Calculated properties

gamma-tellurium(IV) oxide in #19 ((001) plane strained biaxially by -0.75%) was studied in HSE06@PBE, where its calculated minimum vertical band gap equals 4.374 eV. Experiment gives unstrained TeO2 (alpha-TeO2 (paratellurite), P41212) a smallest direct gap of 3.79 eV (powder, diffuse reflectance spectroscopy).
stannic sulfide in #122 was studied in MACE-MPA-0+D3(BJ) (machine-learned potential), where its V/N equals 26.2 Å^3/atom.
Ru₂Ir₅Co₅ in #156 was studied in DFT-PBEsol, where its density of states N(E) averaged over approximately EF ± 0.4 eV equals 1.179 states/eV per atom, its spin polarization around the Fermi energy equals -1.60 % and its maximum atom-resolved spin moment equals 1.604 Bohr magnetons.
PIN in #123 was studied in MACE-MPA-0 (machine-learned potential) (remark: without LO-TO splitting), where its highest phonon wavenumber at q = 0 (without LO–TO splitting) equals 719 cm^-1.
Within DFT-PBEsol, Ru₃Ir in #164 (under biaxial strain of +2% in the (112̄0) plane, other dimensions fixed) is found to have a density of states N(E) averaged over approximately EF ± 0.2 eV of 0.872 states/eV per atom, an E_strain of 27.56 meV/atom and a mean in-plane stress (negative in compression) of 15.76 GPa.
Within SevenNet-l3i5+D3(BJ) (machine-learned potential), Sc4AlN5 in I4/mmm (-2% uniaxial strain along [100]) is found to have a V/N of 10.6 Å^3/atom.
Within DFT-PBE, BaPb₃ in #166 (+0.75% [0001]/[112̄0] shear strain) is found to have a calculated energy gap of 0.00 eV. As measured, unstrained BaPb3 (R-3m) has a band gap of 0 eV (a metal, no gap).
ordered Sn₀.₅Ge₀.₅ in #44 ((100) plane strained biaxially by -1.2%) was studied in GFN1-xTB (tight binding), where its V/N equals 28.2 Å^3/atom.
Within DFT-PBEsol, InBAs₂ in #160 is found to have a density of states N(E) averaged over approximately EF ± 0.2 eV of 0.137 states/eV per atom.
V₂TaNbO₈ in #44 (spin-restricted) was studied in DFT-PBEsol, where its V/N equals 10.6 Å^3/atom.
Within DFT-PBEsol, a 2D form of tin(II) selenide (isotropic in-plane strain of -1%) is found to have an avg. NN distance rNN of 2.693 Å, a thickness t measured between outermost atomic centres of 2.734 Å, a min. Sn–1NN distance of 2.693 Å and a maximum first-shell Sn–neighbour separation r_max of 2.970 Å.
Y2VCrO6 in P4/mmm (on the lattice of Nd2VCrO6) was studied in DFT-PBE, where its magnetic moment per atom equals 0.47 μ_B/atom.
Within DFT-PBEsol, MnTe in Fm-3m is found to have a N(EF) of 0.745 states/eV per atom, an average band velocity magnitude at EF of 5.241 10⁵ m/s, a spin polarization around the Fermi energy of -36.41 %, a G_VRH of 32.63 GPa, a Young's modulus (Voigt–Reuss–Hill average) of 81.43 GPa and an elastic constant C11 of 134.9 GPa. As measured, MnTe (F-43m) has a Young's modulus of 34 GPa (film, nanoindentation on the).
Within PET-OMat-S (machine-learned potential), Fe₂CoNiB₄ in #6 is found to have a bulk modulus K of 269 GPa.
Within SevenNet-l3i5 (machine-learned potential), Hf₂ZrC₃ in #164 is found to have a formation energy of -0.95 eV/atom.
A 2D form of InSbSeTe₂ was studied in DFT-PBE, where its calculated energy gap equals 0.59 eV.
Pt3Zn3SiSn in Amm2 was studied in DFT-PBE, where its crystal density equals 12.02 g cm⁻³, its avg. NN distance rNN equals 2.611 Å, its unit-cell parameter a equals 4.229 Å, its unit-cell edge length b equals 7.313 Å, its lattice constant c equals 8.294 Å and its mean Si-site bond distance (CN = 10) equals 2.750 Å.
Within DFT (LDA), TiSiO4 in Cmmm (remark: doubtful) is found to have a static εr of 64.5. Measurements on Ti0.5Si0.5O2 (alloy) find a static permittivity of 23 (sol-gel film calcined at 600 C, 0.5 kHz to 13 MHz, approximate).
Within PBE+U, La₃Cr₅SnO₁₄ in #150 is found to have a unit-cell parameter a of 8.160 Å and a lattice constant c of 5.483 Å.
ordered Mg₀.₂Zn₀.₈O in #166 was studied in DFT-PBE, where its electron band mass equals 0.20 mₑ.
Within vdW-DF-cx, calcite-type scandium orthoborate ((112̄0) plane strained biaxially by +2%) is found to have an electron band mass of 1.57 mₑ.
Within PBE+D3(BJ), 1T-nickel ditelluride (-3% strain along the [0001] axis, no transverse cell relaxation) is found to have an avg. NN distance rNN of 2.564 Å, a min. Te–1NN distance of 2.564 Å and a maximum first-shell Te–neighbour separation r_max of 2.564 Å.
Within DFT-PBEsol, dimagnesium iron hexahydride in #225 (remark: without LO-TO splitting) is found to have a highest phonon wavenumber at q = 0 (without LO–TO splitting) of 1928 cm^-1. Measurements on it find a highest zone-centre phonon of 1873 cm⁻¹ (Raman and inelastic neutron scattering).
Cs₅Sr₂As₃ in #139 was studied in DFT-PBE, where its unit-cell parameter a equals 5.703 Å, its lattice constant c equals 26.67 Å, its crystal density equals 4.075 g cm⁻³, its avg. NN distance rNN equals 3.587 Å, its min. Cs–1NN distance equals 3.792 Å and its maximum first-shell Cs–neighbour separation r_max equals 4.033 Å.
Within DFT-r2SCAN, cubic perovskite barium zirconium oxide (optimized from Pm-3m input geometry) is found to have a V/N of 14.9 Å^3/atom. When it is measured, the volume is 14.73 Å³/atom (diffraction).
ordered In₀.₅Al₀.₅As in #123 was studied in DFT (LDA), where its formation energy equals -0.13 eV/atom.
RbZnNiF₆ in #74 was studied in PBE+U, where its V/N equals 15.5 Å^3/atom.
Within r2SCAN+rVV10, In₂Ga₂Se₃Te in #156 is found to have an electron band mass of 0.09 mₑ.
MnNiSe₂ in #160 was studied in rev-vdW-DF2, where its density of states N(E) averaged over approximately EF ± 0.2 eV equals 0.522 states/eV per atom, its average band velocity magnitude at EF equals 3.419 10⁵ m/s, its spin polarization around the Fermi energy equals 46.25 % and its maximum atom-resolved spin moment equals 3.178 Bohr magnetons.
Mo₂Ta₂CN₃ in #156 was studied in DFT-PBE, where its V/N equals 10.7 Å^3/atom.
BeZnS₂ in #156 was studied in MACE-MPA-0 (machine-learned potential), where its G_VRH equals 39.08 GPa, its Young's modulus (Voigt–Reuss–Hill average) equals 100.7 GPa, its elastic constant C11 equals 128.9 GPa, its elastic constant C12 equals 53.54 GPa, its elastic constant C13 equals 42.70 GPa and its elastic constant C33 equals 183.5 GPa.
HgSCl in #11 was studied in PBE+D3(BJ) (remark: doubtful), where its formation energy equals -0.32 eV/atom.